At the r²SCAN level, ZrHfS₂Se₂ (space group P1) (ordered P1 structure with 50% unlike-atom pairs) shows a density of 4.221 g/cm³, a mean distance to the nearest neighbour of 2.431 Å, a lattice constant a of 6.864 Å, a lattice constant b of 6.875 Å and a lattice constant c of 8.450 Å.
According to AM05, Mn₆SSe₄Te (space group P3m1) (lattice parameters set to Zn₆SSe₄Te values) has a density of states within about 0.4 eV of the Fermi level of 0.670 states/eV per atom, a spin polarisation near the Fermi level of -26.15 % and a largest spin moment on one atom of 3.889 μB.
At the PET-OMat-S (machine-learned potential) level, NiPtCoFe (space group Pm) shows a formation energy of -0.07 eV/atom.
At the GGA-PBEsol level, Heusler Ni₂MnSi shows a lowest optical phonon at the zone centre (negative if imaginary) of 142.1 cm⁻¹.
According to r²SCAN, In₂NAs (space group R3m) (under uniaxial strain of -2% in the [0001] direction) has a volume of 21.3 Å³/atom.
At the r²SCAN level, In₄B₂As₃Sb₃ (space group C2) shows a volume of 25.3 Å³/atom.
According to GGA-PBEsol, AuNaSe (space group P4/nmm) (remark: doubtful) has a shear modulus (Hill average) of 14.04 GPa, a Young's modulus (Hill average) of 38.04 GPa, an elastic constant C11 of 66.56 GPa, an elastic constant C12 of 30.50 GPa, an elastic constant C13 of 33.28 GPa and an elastic constant C33 of 64.57 GPa.
At the GGA-PBEsol level, Al₄RhPt (space group P4/mmm) shows a volume of 17.0 Å³/atom.
Measurements on unstrained LaAlO3 (R-3c) find a band gap of 5.6 eV (single crystal, optical measurement). According to HSE06@PBE, cubic perovskite lanthanum aluminum oxide (under uniaxial strain of -1% in the [001] direction) has a theoretical smallest direct gap of 5.248 eV.
According to MACE-MPA-0 (machine-learned potential), SiGe (space group Ama2) (under uniaxial strain of +1% in the [010] direction) has a lowest optical phonon at the zone centre (negative if imaginary) of 83.17 cm⁻¹.
Experimentally, unstrained Cu2O (Pn-3m) has a band gap of 2.17 eV (300 K, direct). According to GGA-PBE, Cu₂O (dicopper oxide) (space group Pn3̄m) (uniaxial ε_[001] = +1.5%, ε⊥ = 0) has a theoretical band gap of 0.41 eV.
According to vdW-DF-C09, GaAuHf (space group P6̄m2) ((0001) in-plane biaxial strain of +4.5%) (remark: doubtful) has a density of states within about 0.2 eV of the Fermi level of 0.492 states/eV per atom, an energy relative to the unstrained cell of 62.79 meV/atom and a mean in-plane stress, positive in tension of 11.39 GPa.
According to GGA-PBE, Zn₂As₂O₇ (zinc pyroarsenate) (space group C2/m) has a formation energy of -1.21 eV/atom.
According to GGA-PBE, Nb2Se5 (space group C2/m) has a density of 3.891 g/cm³, a mean distance to the nearest neighbour of 2.433 Å, a lattice constant a of 10.21 Å, a lattice constant b of 8.741 Å, a lattice constant c of 7.034 Å and a β of the conventional cell of 127.9 °.
Experiment gives NaCl (Fm-3m) a volume of 21.99 Å³/atom (293 K, diffraction). At the GGA-PBE level, NaCl (table salt) (space group P6₃/mmc) shows a volume of 23.5 Å³/atom.
At the DFT-LDA level, ZnSnO₃ (zinc tin trioxide) (space group C2/m) (under uniaxial strain of +3% in the [001] direction) shows an energy relative to the unstrained cell of 3.424 meV/atom and a uniaxial stress, positive in tension of 3.370 GPa.
According to SevenNet-0 (machine-learned potential), TaNbP2 (space group P3m1) (remark: doubtful: it relaxed to a cell whose proportions differ from the given one's by over 8%) has a volume of 18.4 Å³/atom.
According to PBEsol+D3(BJ), Zn₅S₃Te₂ (space group I4̄m2) has a bulk modulus of 67 GPa.
At the GGA-PBEsol level, ZrNi4Zn (space group F-43m) shows a volume of 12.4 Å³/atom.
At the PET-OMat-S (machine-learned potential) level, PtRu₃ (space group Pmm2) (under uniaxial strain of +0.8% in the [010] direction) shows a volume of 14.2 Å³/atom.
According to GGA-PBE, CuO (copper(II) oxide) (space group P6₃mc) (remark: doubtful) has a magnetic moment of 0.11 μB/atom.
At the r²SCAN level, H₂MnFeO₄ (space group Pmc2₁) shows a formation energy of -1.58 eV/atom.
According to GGA-PBEsol, Hf₂Dy₂O₇ (space group Fd3̄m) has a magnetic moment of 0.91 μB/atom.
In the lab, unstrained K2SiF6 (Fm-3m) shows an optical gap of 9.6 eV (powder, 7.3 K, exciton peak in synchrotron VUV luminescence excitation spectrum). According to HSE06@PBE, hieratite (potassium silicofluoride) (uniaxial ε_[001] = +1.6%, ε⊥ = 0) has a theoretical smallest direct gap of 9.357 eV.
According to GGA-PBE, B2 ScAg (space group Pm-3m) has a density of states within about 0.2 eV of the Fermi level of 0.826 states/eV per atom and a mean Fermi velocity of 4.464 10⁵ m/s.
At the MACE-MPA-0+D3(BJ) (machine-learned potential) level, GaInSSe (space group R3m) ((0001) in-plane biaxial strain of +1.6%) shows an energy relative to the unstrained cell of 4.442 meV/atom and a mean in-plane stress, positive in tension of 1.648 GPa.
At the r²SCAN level, PtCo₃Si₄ (space group R3) (+1.12% [112̄0]/[0001] shear strain) shows a density of states within about 0.2 eV of the Fermi level of 0.415 states/eV per atom.
According to GGA-PBE, L12 trinickel silicide (remark: without LO-TO splitting) has a highest zone-center phonon of 318 cm-1.
According to HSE, Ba₂SbF (space group P4/mmm) (remark: doubtful: the step to a band edge, which was taken from another method's bands, may not hold here) has a theoretical band gap of 0.00 eV.
According to GGA-PBEsol, BaPdO2 (space group P4/mmm) has a volume of 15.7 Å³/atom.
At the GGA-PBEsol level, TaLaSn₂O₆ (space group Pmm2) shows a lowest optical phonon at the zone centre (negative if imaginary) of -164.9 cm⁻¹.
According to GGA-PBEsol, MnSe (manganese(II) selenide) (space group Fm3̄m) (remark: not the ground state) has a magnetic moment of 2.16 μB/atom.